| Compound | Symmetry | System | expt. | Theory | Remark | Result |
|---|---|---|---|---|---|---|
| trigonal AsIn6P3Sb2 | P3m1, No. 156 | uniaxially strained by -0.5% along [1-100] | - | HSE06 | - | calculated band gap 0.0 eV |
| orthorhombic GaSiZn4 | Pmmm, No. 47 | - | - | SG4 | - | electronic density of states near the Fermi level (within about 0.2 eV) 0.314 states/eV per atom |
| rhombohedral CdTe | R3m, No. 160 | - | CdTe (F-43m): volume = 34.01 Å³/atom (diffraction) | MACE-MPA-0 (machine-learned potential) | - | mean atomic volume 37 Å³ per atom |
| tetragonal Au2PtZn | P4mm, No. 99 | - | - | PBEsol | without LO-TO splitting | highest phonon wavenumber at q = 0 (without LO–TO splitting) 204 cm-1 |
| monoclinic AsB3PSb | Cm, No. 8 | - | - | GLLB-SC | - | calculated band gap 1.0 eV |
| cubic PtSnZr | F-43m, No. 216 | +3% axial strain along [001] at fixed cross-section | - | PET-OMAD-S (machine-learned potential) | without LO-TO splitting | highest phonon wavenumber at q = 0 (without LO–TO splitting) 181 cm-1 |
| W | Pm-3n | - | - | mBEEF | - | electronic density of states near the Fermi level (within about 0.2 eV) 0.294 states/eV per atom |
| ReB2-type B2Os | - | - | - | PET-OMAD-S (machine-learned potential) | - | lowest optical phonon frequency at Γ (imaginary shown as negative) 131.1 cm-1 |
| rhombohedral La2MgO6Sn | R-3, No. 148 | +2.4% axial strain along [0001] at fixed cross-section | - | optPBE-vdW | - | calculated Eg^dir 3.966 eV |
| hexagonal OZr | - | +1.6% axial strain along [1-100] at fixed cross-section | - | HSE06 | - | electronic density of states near the Fermi level (within about 0.2 eV) 0.020 states/eV per atom; E_strain 3.780 meV per atom; σ (uniaxial, tension positive) 5.893 GPa |
| HfTiZnCu | P4mm | - | - | HISS | - | calculated band gap 0.0 eV |
| Zn5In2S8 | I-4m2 | - | - | r2SCAN | - | cell parameter a 7.688 Å; cell parameter along the c axis 10.97 Å; ρ 4.164 g/cm³; average distance from each atom to its closest neighbor 2.335 Å |
| tetragonal Au3Ti | P4/mmm, No. 123 | - | - | EAM (force field) | - | incompressibility 141 GPa |
| SnCdS2 | R-3m | on the lattice of SnHgS2 | - | MACE-MPA-0 (machine-learned potential) | without LO-TO splitting | highest phonon wavenumber at q = 0 (without LO–TO splitting) 331 cm-1 |
| tetragonal AgHfTa | P4/nmm, No. 129 | - | - | AM05 | - | mean atomic volume 18 Å³ per atom |
| GaCl3 | P-1 | - | - | LDA | - | lowest optical phonon frequency at Γ (imaginary shown as negative) 22.87 cm-1 |
| monoclinic C6Hf4NbTa | C2/m, No. 12 | - | - | WC | doubtful: it includes the strain energy of another functional's geometry | formation energy from the elements -0.9 eV/atom |
| KNa3Pt2H4 | P-4m2 | - | - | r2SCAN | - | formation energy from the elements -0.3 eV/atom |
| YAu2Ga3 | P6/mmm | - | - | optB88-vdW | doubtful: it includes the strain energy of another functional's geometry | formation energy from the elements -0.4 eV/atom |
| monoclinic AgKO2 | C2/c, No. 15 | +1.5% (001) biaxial strain | - | r2SCAN | - | largest K–ligand distance in the first coordination shell 2.982 Å; relative change in the (001) interplanar spacing -0.469 % |
| trigonal F6Ge2Ni | P-3, No. 147 | - | - | HSEsol | - | calculated band gap 4.8 eV |
| tetragonal AgPt | P4/nmm, No. 129 | same cell size and shape as RuPt | - | r2SCAN | - | intrinsic resistivity at 300 K 6 uOhm cm |
| fcc Ir | Fm-3m, No. 225 | uniaxially strained by +1.6% along [110] | unstrained Ir (Fm-3m): volume = 14.15 Å³/atom (diffraction) | rMS-RPBEl | - | mean atomic volume 14 Å³ per atom |
| rhombohedral HfO6SiSn2 | R3, No. 146 | -1% (0001) biaxial strain | - | sX-LDA | - | calculated band gap 2.2 eV |
| cubic HLi3Te | Pm-3m, No. 221 | - | - | WC | - | calculated band gap 2.9 eV |
| LiGaSeS | I212121 | - | - | HSE06 | - | calculated band gap 3.7 eV |
| cubic AlMgRhZr | F-43m, No. 216 | - | - | WC | - | calculated Eg^dir 1.085 eV |
| Ba2HFI2 | P-4m2 | - | - | vdW-DF2 | - | incompressibility 26 GPa |
| IrNiPb4 | P4/mmm | - | - | r2SCAN | - | lowest optical phonon frequency at Γ (imaginary shown as negative) 32.05 cm-1 |
| tetragonal Cu2FeGa4 | I4/mmm, No. 139 | - | - | LDA | doubtful: it includes the strain energy of another functional's geometry | formation energy from the elements -0.1 eV/atom |
| CaCu2Si | R-3m | - | - | PET-MAD-S 1.6 (machine-learned potential) | - | formation energy from the elements -0.3 eV/atom |
| Rh2ZnAl | P4/mmm | - | - | HSE12s | without LO-TO splitting | highest phonon wavenumber at q = 0 (without LO–TO splitting) 352 cm-1 |